DFT results

Calculations on Ge substituting for Si in Si2N2O (space group Cmc21) (1 in 12) with MS2 yield a computed width of the largest electronic gap close to EF of 5.170 eV and a computed highest occupied to lowest unoccupied eigenvalue gap of 5.170 eV.

Calculations on As_N (next to 3 Ga and 1 Sc) in Ga2ScN3 (space group P6_3mc) (1-in-24 replacement) with HSE06+D3(BJ) yield a computed width of the largest electronic gap close to EF of 1.724 eV and a computed highest occupied to lowest unoccupied eigenvalue gap of 1.724 eV.

With LDA, we obtain for reidite (ZrSiO4) (space group I41/a) a computed width of the largest electronic gap close to EF of 4.140 eV and a computed highest occupied to lowest unoccupied eigenvalue gap of 4.140 eV. As measured, ZrSiO4 (amorphous) has a band gap of 6.0 eV.

Calculations on a neutral Se-on-Te antisite (site 1 of 3) in WMo3Se5Te3 (space group P3m1) (36-atom cell) with PBE0@PBE yield a computed width of the largest electronic gap close to EF of 1.646 eV and a computed highest occupied to lowest unoccupied eigenvalue gap of 1.646 eV.

With HSE06, we obtain for WSeTe (space group Cm) a computed width of the largest electronic gap close to EF of 1.220 eV and a computed highest occupied to lowest unoccupied eigenvalue gap of 1.220 eV.

With r2SCAN, we obtain for Mg substituting for Al (site 2 of 4) in InAl2Sb3 (space group P1) (1 in 8) a computed width of the largest electronic gap close to EF of 1.053 eV and a computed highest occupied to lowest unoccupied eigenvalue gap of 0.000 eV.

Calculations on O_N (site 2 of 2) in beta-silicon nitride (1-in-16 replacement) with GFN1-xTB (tight binding) (remark: doubtful) yield a computed width of the largest electronic gap close to EF of 2.407 eV. In the lab, undoped Si3N4 (amorphous) shows a band gap of 5.0 eV (approximate value).

With B3LYP, we obtain for SnSSe (space group P-3m1) a computed width of the largest electronic gap close to EF of 1.830 eV and a computed highest occupied to lowest unoccupied eigenvalue gap of 1.830 eV. Measurements on SnSSe (alloy, P-3m1) find a band gap of 1.59 eV (nanostructure, diffuse reflectance).

With HSEsol, we obtain for Ca2SeTe (space group R3m) a computed width of the largest electronic gap close to EF of 3.233 eV and a computed highest occupied to lowest unoccupied eigenvalue gap of 3.233 eV.

With HSE06@PBE, we obtain for Mg3Zn5S4Se4 (space group Pm) a computed width of the largest electronic gap close to EF of 2.938 eV and a computed highest occupied to lowest unoccupied eigenvalue gap of 2.938 eV.

With PBEsol, we obtain for V_Se^{0} in Ge3SSeTe (space group P3m1) (simulation box of 24 atoms) a computed width of the largest electronic gap close to EF of 0.300 eV and a computed highest occupied to lowest unoccupied eigenvalue gap of 0.300 eV.

Calculations on Sn_Al in InAlP2 (space group P-4m2) (1-in-8 replacement) with PBE+D3(BJ) yield a computed width of the largest electronic gap close to EF of 1.366 eV and a computed highest occupied to lowest unoccupied eigenvalue gap of 0.000 eV. As measured, Al0.5In0.5P (alloy, F-43m) has a smallest direct gap of 2.61 eV (film, 6e+17 carriers per cm³, p-type cladding layer in laser structure, photoreflectance).